Calculated properties

When rhombohedral Na3Li(SO4)2·6H2O (space group R3c) is calculated with r2SCAN0, the C33 is 59.3 GPa, the C44 is 14.9 GPa and the C66 is 17.5 GPa. When CsCl-type ScAu is calculated with r2SCAN0, the unit-cell edge length a is 3.380 angstrom. Experimentally, it has a = 3.37 Å (diffraction). We ran r2SCAN0 on chalcopyrite AgFeSe2 (remark: in its own antiferromagnetic order) and found that its net magnetization is 0.00 μB per atom. We ran optB86b-vdW on L21 Ru2MnGa and found that its unit-cell edge length a is 5.951 angstrom. Experiment gives Ru2MnGa (Fm-3m) a = 5.992 Å (L21, 298 K). When monoclinic Ga4SnSe7 (space group Pc) is calculated with AM05, the mean atomic volume is 27.0 Å³ per atom. In experiments on it, the volume is 26.25 Å³/atom (293 K, diffraction). When KCu3S2 (space group C2/m) (on the r2SCAN structure) is calculated with PBE0, the calculated direct band gap is 2.30 eV. Measurements on KCu3S2 (C2/m) find a band gap of 1.46 eV (powder, UV-vis absorption). When C15 TaCo2 is calculated with DFT (PBEsol), the mean atomic volume is 12.2 Å³ per atom. Measurements on it find a volume of 12.59 Å³/atom (diffraction). When malayaite (CaSnSiO5) is calculated with RPBE, the C33 is 180 GPa, the C44 is 41.0 GPa and the C66 is 46.3 GPa. When spinel ZnCr2S4 is calculated with r2SCAN+rVV10 (remark: with HSE06's ε∞), the highest phonon frequency as q → 0 including the nonanalytic term is 399 1/cm. We ran DFT (PBE) on tetragonal Co2B (space group I4/mcm) and found that its spin moment of cobalt is 1.08 μB. In experiments on it, the ordered moment is 0.8 μB (tetragonal CuAl2-type, for Co). When rhombohedral VCl3 (space group R-3) is calculated with DFT-LDA, the unit-cell edge length a is 5.783 angstrom and the unit-cell parameter c is 16.763 angstrom. Experimentally, it has a = 6.045, c = 17.45 Å (hexagonal, 298 K). When monoclinic Tl2BiP2S7 (space group C2/c) is calculated with MS2, the unit-cell edge length a is 23.270 angstrom, the b lattice parameter is 6.739 angstrom, the unit-cell parameter c is 18.756 angstrom and the β is 120.37 deg.